| formula | space group | experimental value | functional | remark | formation enthalpy [eV/atom] |
|---|---|---|---|---|---|
| ZrIrP | F-43m, cubic | - | DFT (PBEsol) | - | -0.96 |
| Mg3AlGaO6 | R3m, rhombohedral | - | DFT-LDA | doubtful: it includes the strain energy of another functional's geometry | -2.80 |
| ordered PbSnSe1.5Te0.5 | Cm, monoclinic | - | hybrid DFT (HSE06) | - | -0.46 |
| Ti2RhNi | P4/mmm, tetragonal | - | MS-PBEl | - | -0.60 |
| Ti2InAl3 | Cmmm | - | PET-OMat-S (machine-learned potential) | - | -0.31 |
| Co2NiSi6 | P-3m1 | - | SevenNet-l3i5 (machine-learned potential) | - | -0.47 |
| YPdZnSi2 | I-4m2 | - | DFT-LDA | - | -0.82 |
| Na3InI6 | R-3, rhombohedral | - | DFT (PBEsol) | - | -1.10 |
| V4N3 | I4/mmm, tetragonal | - | DFT (PBEsol) | - | -1.17 |
| RuPtP | F-43m, cubic | - | DFT (PBEsol) | - | -0.52 |
| Tl2PdF3Br | Amm2, orthorhombic | - | AM05 | - | -1.25 |
| CsLi2TaS4 | I-42m | - | hybrid DFT (HSE06) | - | -1.30 |
| Sc3TiIr4 | P4/mmm, tetragonal | - | MACE-MPA-0 (machine-learned potential) | doubtful: it relaxed to a cell whose proportions differ from the given one's by over 8% | -0.96 |
| Cd5OS4 | I-4m2, tetragonal | - | DFT-LDA | - | -0.75 |
| Cd6ZnS2Se5 | R3m, rhombohedral | - | r2SCAN+SOC | doubtful: it includes the strain energy of another functional's geometry | -0.78 |
| Pt5Al3 | Cmmm | Pt5Al3 (Pbam): formation enthalpy -704 kJ/mol (quoted from the de Boer and Pretorius compilations) | optB86b-vdW | doubtful: it includes the strain energy of another functional's geometry | -0.90 |
| PdAu4Sn | C2/m, monoclinic | - | DFT (r2SCAN) | - | -0.10 |
| Ni2CuSn | P63/mmc | - | DFT-LDA | - | -0.05 |
| Ni3Zn3Ga | R-3m, rhombohedral | - | DFT (r2SCAN) | - | -0.24 |
| SrNa2SiSSe3 | Cm, monoclinic | - | hybrid DFT (HSE06) | - | -1.31 |
| AsSeCl | P2_1/m, monoclinic | - | RPA@r2SCAN | - | -0.37 |
| ordered CaMg0.5Cd1.5Sb2 | Cm, monoclinic | - | DFT-LDA | - | -0.55 |
| YSc2In3 | P4/mmm | - | r2SCAN+SOC | - | -0.56 |
| AuZn2Ga | R3m, rhombohedral | - | DFT (PBEsol) | - | -0.07 |